compound & symmetry & case & experiment & method & remark & result \\
\hline
Zn$_4$SeS$_2$Te & I$\bar{4}$, no. 82 & (100) in-plane biaxial strain of +1% & - & r²SCAN & - & lattice constant c 11.36 Å; theoretical density 4.894 g/cm³; mean nearest-neighbour (NN) spacing 2.403 Å; minimum distance from S to its nearest neighbors 2.354 Å; longest center-to-vertex distance in the S coordination polyhedron 2.371 Å; (100) out-of-plane strain -1.166 % \\
RbCs$_2$SbF$_6$ & R3, no. 146 & - & - & r²SCAN & doubtful: two programs disagree under PBEsol & lattice constant c 15.84 Å \\
MoV$_2$O$_8$ & Cmm2, no. 35 & -1.5% axial strain in the [010] direction & MoV2O8 (Cmm2): a = 3.62, b = 19.4, c = 4.13 Å (diffraction, on the paper's own axes) & r²SCAN & doubtful: two programs disagree under PBEsol & lattice constant c 4.197 Å \\
InHCl & I4/mmm, no. 139 & under 2 GPa pressure & - & HSE & doubtful: two programs disagree under PBEsol & lattice constant c 15.65 Å; theoretical density 3.707 g/cm³; mean nearest-neighbour (NN) spacing 2.048 Å; minimum distance from Cl to its nearest neighbors 2.563 Å; volume change -26.43 % \\
tantalum tetrafluoride & I4/mmm, no. 139 & - & - & r²SCAN+D3(BJ) & doubtful & lattice constant c 7.885 Å \\
SnHgS2 & P3m1 & +0.5% uniaxial strain along [11-20] & - & HSE & doubtful: two programs disagree under PBEsol & lattice constant c 10.53 Å \\
IGZO & R3m, no. 160 & (10$\bar{1}$0) in-plane biaxial strain of -1% & InGaZnO4 (R-3m): density = 6.1 g/cm³ (single crystal, epitaxial film, X-ray reflectivity) & r²SCAN & - & lattice constant c 25.55 Å; theoretical density 6.411 g/cm³; mean nearest-neighbour (NN) spacing 1.977 Å; minimum distance from In to its nearest neighbors 2.178 Å; longest center-to-vertex distance in the In coordination polyhedron 2.205 Å; (10$\bar{1}$0) out-of-plane strain 1.075 % \\
Tl$_3$Pd$_2$ & P$\bar{3}$m1, no. 164 & (10$\bar{1}$0) in-plane biaxial strain of -2.4% & - & r²SCAN & - & lattice constant c 5.515 Å; theoretical density 12.51 g/cm³; mean nearest-neighbour (NN) spacing 2.764 Å; minimum distance from Pd to its nearest neighbors 2.746 Å; longest center-to-vertex distance in the Pd coordination polyhedron 3.246 Å; (10$\bar{1}$0) out-of-plane strain 3.532 % \\